First-principles data

r2SCAN meta-GGA predicts that Ga2Ge2O7 (#15) has a net magnetic moment μ of 0.0 μB/atom.
r2SCAN+rVV10 gives NiRh2Zn3 (P-3m1) a net magnetic moment μ of 0.0 μB/atom.
r2SCAN meta-GGA gives CaAl2Ge2 (I4/mmm) a mean atomic volume of 21 Å³/atom. Experimentally, CaAl2Ge2 (P-3m1) has a volume of 21.68 Å³/atom (293 K, diffraction).
r2SCAN meta-GGA gives the (001) Li5YS4 surface (#10) a surface energy of 0.4 J m-2.
r2SCAN meta-GGA gives LaNiO3 (R-3c) an enthalpy of formation of -2.5 eV per atom.
r2SCAN+rVV10 gives VSe5 (P-1) a mean atomic volume of 25 Å³/atom.
r2SCAN meta-GGA gives CuCdIn (Fmmm) an enthalpy of formation of 0.0 eV per atom.
r2SCAN meta-GGA predicts that the (120) AgCu2PS4 surface (#31) has a surface energy of 0.2 J m-2.
r2SCAN+rVV10 gives (NF4)(BF4) (Pbcm) a calculated band-gap energy of 4.9 eV.
r2SCAN meta-GGA gives MgHg4Te5 (#119) an ion-clamped dielectric constant (r²SCAN) of 12.90.
r2SCAN+rVV10 gives Tl2GeTeO6 (#146) a calculated band-gap energy of 2.7 eV.
HSE06 hybrid DFT gives K2Hg2NiBr8 (#12) a calculated smallest direct band-gap energy E_g,dir of 2.96 eV and a calculated SOC-corrected band gap of 2.85 eV.
r2SCANh gives In8As7P (#216) an enthalpy of formation of -0.4 eV per atom.
r2SCAN meta-GGA predicts that Zr5AlSn3 (#193) has a ρ of 7.19 g cm⁻³, a decomposition energy (negative if stable) of -23 meV per atom, an atomisation energy per atom of 5.28 eV per atom and a total density of states (TDOS) at E_F of 0.64 per eV per atom.
r2SCAN meta-GGA gives MnGa2F6 (#62) a net magnetic moment μ of 0.0 μB/atom.
r2SCAN meta-GGA gives MnRh36Sn23 (#146) an enthalpy of formation of -0.3 eV per atom.
r2SCAN+U gives CsNiFeF6 (#74) a calculated band-gap energy of 2.4 eV.
HSE06 hybrid DFT gives dolomite CaMg(CO3)2 (R-3) a calculated band-gap energy of 7.2 eV.
HSE06 hybrid DFT gives NiIn2Se4 (#164) a calculated band-gap energy of 1.4 eV.
r2SCAN+rVV10, with faces that a learned potential relaxed and DFT didn't predicts that Ga2BiSb (#122) (face: (0 0 1)) has a nanoparticle formation energy ΔE_f at a size of 5 nm, using slab models relaxed only with a machine-learned interatomic potential of 0.047 eV per atom.
r2SCAN meta-GGA gives Gd7Sc8OsO16 (#160) a shear elastic modulus of 52 GPa and a modulus of elasticity in tension of 137 GPa.
HSE06 hybrid DFT gives NdAlGe2O7 (P21/c) an enthalpy of formation of -2.5 eV per atom.
r2SCAN meta-GGA predicts that the (11-20) AlSiCN surface (#156) has a surface energy of 1.3 J m-2.
HSE06 hybrid DFT predicts that ZrSn2O6 (P42/mnm) has a HSE06 Fermi surface complexity factor for electrons of 1, a HSE06 electron effective mass along the lightest direction of 0.34 m0, a HSE06 electron effective mass along the heaviest direction of 0.38 m0, a HSE06 minimum direct CB1–CB2 splitting near the CBM of 0.44 eV, an assured electron complexity factor (HSE06) of 1 and an assured electron density-of-states effective mass (HSE06) of 0.36 m0.
r2SCAN meta-GGA gives Ni7AlS16 (#148) a mean atomic volume of 16 Å³/atom.
r2SCAN meta-GGA predicts that Y2Al3Si (#25) has a mean atomic volume of 21 Å³/atom.
r2SCAN meta-GGA predicts that Mg3Ru2O7 (#12) has a ρ of 4.64 g cm⁻³, a decomposition energy (negative if stable) of 494 meV per atom and an atomisation energy per atom of 4.72 eV per atom.
r2SCAN meta-GGA predicts that the (310) surface of Fe5Ge (C2/m) has a work function of 4.6 eV.
r2SCAN meta-GGA gives the (104) Hf3TaRu4 surface (#123) a surface energy of 2.3 J m-2.
HSE06 hybrid DFT predicts that Ga5As3Te3 (Pmm2) has a calculated smallest direct band-gap energy E_g,dir of 0.36 eV and a calculated SOC-corrected band gap of 0.34 eV.
r2SCAN meta-GGA gives the V_Sc^0 defect in Sc2AgGe2 (#127) (Sc-rich) a ΔE_f of 3.1 eV.
r2SCAN meta-GGA gives BaLa2PtO5 (P4/mbm) a mean atomic volume of 16 Å³/atom. Experimentally, BaLa2PtO5 (P4/mbm) has a volume of 15.73 Å³/atom (diffraction).